According to DFT-PBEsol, fluorite-type PtAl2 (Fm-3m, cubic) (remark: without LO-TO splitting) has a highest zone-center phonon frequency of 299 cm⁻¹.
At the PET-OMAD-S (machine-learned potential) level, Pb3 Si3 Sn2 (P3m1, trigonal) (remark: without LO-TO splitting) shows a highest zone-center phonon frequency of 474 cm⁻¹.
According to DFT-PBE, ordered Sn0.5Ge0.5 (Pmma, orthorhombic) (remark: without LO-TO splitting) has a highest zone-center phonon frequency of 219 cm⁻¹.
At the DFT-PBEsol level, InGaAs2 (P3m1) (remark: without LO-TO splitting) shows a highest zone-center phonon frequency of 244 cm⁻¹.
At the GFN1-xTB (tight binding) level, ordered Si0.5Ge0.5 (R-3m, rhombohedral) (-1.5% (11-20) biaxial strain, out-of-plane dimension fixed) (remark: without LO-TO splitting) shows a highest zone-center phonon frequency of 418 cm⁻¹. Measurements on Si0.5Ge0.5 (diamond-type random alloy, Fd-3m) find a highest zone-centre phonon of 490 cm⁻¹ (film, 300 K, Raman scattering).
At the SevenNet-l3i5 (machine-learned potential) level, Al1 Ir1 Ni1 Pt1 (R3m, rhombohedral) (remark: without LO-TO splitting) shows a highest zone-center phonon frequency of 380 cm⁻¹.
According to SevenNet-l3i5 (machine-learned potential), Hf2AlC3 (P-3m1) (remark: without LO-TO splitting) has a highest zone-center phonon frequency of 663 cm⁻¹.
At the EAM (force field) level, Ni1 Pd1 (Pm-3m, cubic) (remark: without LO-TO splitting) shows a highest zone-center phonon frequency of 218 cm⁻¹.